Simulation summary

| compound | symmetry | observed | functional | result |
|---|---|---|---|---|
| AlTiAsO6 | P312, no. 149 | - | HSE06 hybrid DFT | theoretical minimum vertical gap between the valence and conduction bands 3.99 eV; theoretical electronic band gap Eg with SOC included 3.42 eV; crystal density 4.92 g/cm3; energy above the convex hull of competing phases 103 meV atom⁻¹ |
| La2O3 | P-4m2, no. 115 | La2O3 (C-form, Ia-3): optical gap = 5.6 eV (film, onset of strong absorption, UV absorption edge) | r2SCAN meta-GGA | theoretical minimum vertical gap between the valence and conduction bands 2.53 eV |
| Hg2Zn3GeP2Se4 | P-4m2, no. 115 | - | HSE06 hybrid DFT | theoretical minimum vertical gap between the valence and conduction bands 0.52 eV; theoretical electronic band gap Eg with SOC included 0.47 eV |
| SrLaAsTe | R3m, no. 160 | - | HSE06+D3 | theoretical minimum vertical gap between the valence and conduction bands 1.70 eV; crystal density 5.65 g/cm3; energy above the convex hull of competing phases 82 meV atom⁻¹ |
| Lu6PtCl10 | P-1, no. 2 | - | HSE06 hybrid DFT | theoretical minimum vertical gap between the valence and conduction bands 1.59 eV; theoretical electronic band gap Eg with SOC included 1.39 eV |
| CsLiMoO4 | F-43m, no. 216 | optical gap = 4.2 eV (single crystal, optical absorption edge) | HSE06 hybrid DFT | theoretical minimum vertical gap between the valence and conduction bands 6.15 eV |
| Al2Si2O7 | Aea2, no. 41 | - | HSE06 hybrid DFT | theoretical minimum vertical gap between the valence and conduction bands 6.35 eV |
| orthorhombic ZnSiN2 | Pna21 | - | r2SCANh | theoretical minimum vertical gap between the valence and conduction bands 5.03 eV; crystal density 4.93 g/cm3; energy above the convex hull of competing phases -212 meV atom⁻¹ |